compound, symmetry, system, method, remark, result, expt.
Si on Ru's site in a stack of amorphous SiO2 between Ru(0001) electrodes with 1.1 more O per nm², -, "in the electrode's outer plane at interface 1, at a site bonded to 1 O + 9 Ru, 10.5×10¹³ per cm²", LAK, one site in one model, "qB(Si), the net Bader charge 0.17 e", -
α-cristobalite SiO2(101) surface with 2.4 OSi(CH3)3 and 2.4 OH groups per nm², -, "Xe atom (no bond to the surface) of reacted XeF2 (split into Xe (with no bond to the surface), F (on Si) and CH3F (with CH3 from the slab, with no bond to the surface)), adsorbed at a surface density of 0.61 × 10¹⁴ per cm²", r2SCAN+rVV10, one of several forms of this termination; other products may be lower, height h above the top non-H atom of the adsorbate-free slab -1.1 Å, -
amorphous MoO3 with 4.1 OH per nm² (a model of molybdenum's native oxide), -, "tetrakis(ethylmethylamido)hafnium adsorbed, 1.46 nm² cell, gas at 10 Pa", transition-state theory on HSE06-D3(BJ)//r2SCAN+rVV10, not checked against measurements; an electron probably moves on adsorption; one patch of a glass that a learned potential made, "base-10 logarithm of the equilibrium fractional coverage of the intact adsorbate at 250 °C, without reactions 0.0", -
beta-silicon nitride, -, "Y replacing Si, charge +1, spin 1, about Cs symmetry, nucleus: Si with 4 N at 1.70 to 1.78 Å, 1.78 Å from the atom with the most spin", r2SCAN on HSE06 geometries, -, Voronoi spin population of the atom -0.006 electrons, -
O vacancy decorated with 2 H atoms near the amorphous HfO2/amorphous InGa3Zn2O8 interface, -, "z = 0.2 Å into amorphous HfO2, with z = 0 at interface 1", r2SCAN meta-GGA, one site in one model; the passivant doesn't stay bonded at the defect; this method missed its lab check, "oxygen-hydrogen bond length, charge state +4 1.003 Å; harmonic ν(O-H) at charge state +4 2893 1/cm; O-H stretching-mode wavenumber including anharmonicity, charge state +4 2401 1/cm; O-D stretch frequency in the harmonic approximation, charge state +4 2106 1/cm; anharmonic O-deuterium stretching vibrational frequency in the +4 charge state 1854 1/cm", -
"loss of one H atom from adsorbed CH3CH2CH2CH3 to the Mo(110) surface, leaving CH3CH2CH2CH2* and H*", -, -, RPBE//rev-vdW-DF2, -, transition-state energy referenced to the vapor-phase reactant 1.25 eV, -
EtCOOH adsorbed on bare W(110), -, "molecular adsorption, coverage 0.88 nm⁻²", vdW-DF2, -, length of the shortest adsorbate-to-surface C-W bond 2.27 Å, -
argutite (germanium dioxide), -, "Ga replacing Ge, lowest-energy configuration for each charge state", r2SCAN meta-GGA, not checked against measurements, "lowest principal value of the defect elastic dipole, q = -1, Fermi energy at the valence-band maximum (expansion positive) 1.8 eV; elastic dipole P_mid (intermediate eigenvalue, positive for outward expansion of the crystal), charge -1, EF = VBM 5.8 eV; P_max(q = -1, EF = E_VBM), largest eigenvalue of the elastic dipole tensor (positive = expansion) 7.0 eV", -
5-layer stack of GaSe in AbbA CaaC AbbA CaaC AbbA stacking, -, "registry given bottom first, anions in caps", HSE06-D3(BJ) on r2SCAN+rVV10 geometries, not checked against measurements, "dipole potential step (upper vacuum relative to lower vacuum) 0.0 mV; 2D polarization Pz (+z upward, normal to the layers) 0.000 pC/m", -
"clean NiSi(010) (Pnma setting, b the shortest axis)", -, "surface Ni atom (bonded to 4 Si, and to O of the adsorbate; 0.1 Å above the adsorbate-free surface's top heavy atom) beside intact adsorbed RuO4, adsorbed at a surface density of 0.89 × 10¹⁴ per cm²", r2SCAN on r2SCAN+rVV10 geometries, "the thin slab distorts; the surface is metastable, as it has a lower form; partly dissociated, with a bond stretched by over 18%; at best metastable, as a reacted form is lower", "Bader effective charge of nickel in the ground state -0.20 e; Bader charge on Ni in the core-hole state, including the charge of the hole 0.09 e", -
gas-phase ion-pair formation e⁻ + AlMe(iPr) → AlMe⁺ + iPr⁻ + e⁻, -, -, PBE0-D3(BJ)//ωB97X-D3(BJ), not checked against measurements, minimum energy thermochemically required for the reaction at 0 K 9.53 eV, -
adsorbed CH layer on N-terminated ε-phase TaN(10-11), -, lateral cell area: 1.12 nm², r2SCAN+rVV10//rev-vdW-DF2, not checked against measurements; the surface itself rearranges, "average formation energy per adsorbate at a coverage of 11.6 nm⁻², relative to gas-phase CH4 and H2 2.00 eV", -
gaseous Sn(iPr)(NMe2)3, -, -, PBE0-D3(BJ), -, "r(Sn-C) between the central atom and the ligand 2.159 Å; shortest Sn-N bond length (center to ligand) 2.021 Å; longest Sn-N bond length, centre to ligand 2.033 Å; partial charge on the central Sn from IAO population analysis 1.37 e; q(Sn) of the central atom from Bader analysis 2.00 e", -
"(001) surface of hydroxylated monoclinic HfO2, 7.6 bridging OH groups per nm², following adsorption of 5.7 HF per nm²", -, "reaction HF(g) → HF(surface, split or whole), A = 1.05 nm² per surface cell", HSE06//r2SCAN+rVV10, "not checked against measurements; a rebuilt layer, which a real surface needn't reach", average reaction energy from zero to this coverage -1.27 eV; average reaction energy from 3.8 per nm² to this coverage -1.10 eV, -
polar orthorhombic (Pca21) Hf0.5Zr0.5O2 with Yb on 6.25% of the cation sites and compensating vacancies on 1.56% of the O sites, -, "stress-free, one quasi-random Hf15Zr15Yb2O63 cell, uniform polarization reversal with oxygen crossing the cation planes, through Pbcm", DFT (PBEsol), not checked against measurements, switching barrier Eb 151.7 meV per formula unit; energy difference between the reversed and initial states at fixed dopant positions 3.0 meV per formula unit; spontaneous polarization Ps (half the switched charge along c) 66.3 μC cm⁻², -
*CHNH → *CH + *NH on β-Mo2N(001) (Mo/N-terminated), -, -, harmonic transition-state theory on RPBE//rev-vdW-DF2, -, "log10 of the forward rate constant in s⁻¹ at 200 °C -2.3; log10 of the forward rate constant in s⁻¹ at 300 °C 0.5; log10 of the forward rate constant in s⁻¹ at 400 °C 2.4; log10 kb (s⁻¹ per site, unit coverages) at 300 °C -7.6", -
one adsorbed N atom on an Cu(110) substrate, -, -, transition-state theory on RPBE with r2SCAN+rVV10's prefactor, the same calculation in r2SCAN+rVV10 missed its lab check on barriers, hopping rate per path in the second easiest direction at 25 °C 19 s⁻¹; hopping rate per path in the second easiest direction at 100 °C 4200 s⁻¹; hopping rate per path in the second easiest direction at 250 °C 2e+06 s⁻¹; hopping rate per path in the second easiest direction at 400 °C 5.9e+07 s⁻¹, -
gaseous SnH2, -, name: tin dihydride, CCSD(T)//ωB97X-D3(BJ), not checked against measurements, vertical IE 9.02 eV; adiabatic ionisation energy (cation relaxes to weakly associated fragments) 7.75 eV; E(neutral) − E(anion) with both at the neutral equilibrium geometry 1.13 eV; adiabatic electron affinity 1.17 eV; vertical detachment energy of the anion 1.15 eV, -
gas-phase negative ion formation via e⁻ + ZrCl3 → ZrCl2 + Cl⁻, -, -, ωB97M-V//ωB97X-D3(BJ), not checked against measurements, minimum energy thermochemically required for the reaction at 0 K 1.68 eV, -
amorphous InGaZnO4 generated with a cooling rate of 270 K/ps, -, "O atom (bonded to 2 Ga and 2 Zn; 2.38 Å from the defect) at an O vacancy holding two H (charge 0; as two H on metals; the missing O was bonded to 2 In and 2 Zn; nearest metals Zn at 1.8 Å, Zn at 2.0 Å, In at 2.2 Å, Ga at 3.4 Å and Ga at 3.5 Å)", r2SCAN meta-GGA, not checked against measurements; a learned potential made the glass; includes a lasting rearrangement of the glass; with the core hole its sign may differ, initial-state chemical shift of the O 1s binding energy from its mean in the defect-free film 0.44 eV; initial-state O 1s core-level binding energy shift relative to the same atom in the defect-free structure -0.39 eV, -
NH3 on GaAs(100)(2×2) terminated by As dimers carrying one H per dimer, -, "molecular adsorption, coverage 0.78 nm⁻²", r2SCAN+rVV10, -, surface distortion energy 0.01 eV; ΔE_def of the adsorbate 0.00 eV; interaction energy of the deformed adsorbate and surface -0.35 eV; dispersion component of the adsorption energy from the nonlocal correlation functional -0.12 eV; ΔZPE_ads 0.04 eV; highest harmonic vibrational frequency of the adsorbate 3570 1/cm, -
polar o-ZrO2 with 6.25% of the cations replaced by Sc and 1.56% of the O sites left vacant as compensation, -, "(001)-oriented film at 0% biaxial strain, single Zr30Sc2O63 special quasirandom structure", DFT-LDA, not checked against measurements, calculated VBM–CBM gap (counting any defect levels) 3.37 eV, -
the reaction ZnCl2* → ZnCl* + Cl* on Rh(111), -, -, rev-vdW-DF2, -, "dTS(Zn-Cl), breaking bond 2.48 Å; ν‡ (magnitude of the imaginary frequency, fixed slab) 32 1/cm; net Bader charge on the adsorbate in the activated complex -0.28 e; change in forward activation energy on including zero-point energy -0.01 eV", -
BaRh2B2, I4/mmm, -, r2SCAN meta-GGA, -, a-axis length 3.909 Å; unit-cell parameter c 11.443 Å, a = 3.915 Å